Calculations on an isolated sheet of TiTe₂ (under an in-plane biaxial strain of +1.2%) with DFT (LDA) yield a density of states within about 0.2 eV of the Fermi energy of 0.486 states/eV per atom, a strain-induced change in total energy of 1.358 meV/atom and a mean in-plane 2D stress (positive = tensile) of 0.743 N/m.
Calculations on wurtzite AlN (P63mc) (-2.4% biaxial strain in the (0001) plane) with DFT (LDA) (remark: without LO-TO splitting) yield a top zone-centre optical mode of 755 cm⁻¹. Measurements on AlN (F-43m) find a highest zone-centre phonon of 646 cm⁻¹ (film, infrared spectroscopic ellipsometry).
Calculations on SrGeTeO₆ (P312, No. 149) with HSE06@PBE yield a calculated direct band gap of 5.285 eV.
Calculations on WV3SeTe7 (Pm) with r2SCAN+rVV10 yield a ρ of 7.487 g/cm3, a ⟨dNN⟩ of 2.655 angstrom, a lattice constant a of 6.346 angstrom, a cell parameter along the b axis of 3.451 angstrom, a c-axis lattice parameter of 13.26 angstrom and an angle β between the conventional lattice vectors a and c of 90.02 °.
Calculations on TaNi₃Cu₃Ga (Pmmm, No. 47) (-1.6% axial strain in the [100] direction) with PET-OMat-S (machine-learned potential) yield a mean atomic volume of 12.5 Å3/atom.
Calculations on ZrGeH₃ (Cmcm, No. 63) with DFT-PBE yield a density of states within about 0.2 eV of the Fermi energy of 0.147 states/eV per atom.
With HSE06@PBE, we obtain for Pb₂SiN₂Cl₂ (C2/m, No. 12) (under 6 GPa) a calculated direct band gap of 3.323 eV.
Calculations on AlBi₂FeO₆ (R3, No. 146) with DFT-PBE yield a mean atomic volume of 12.4 Å3/atom.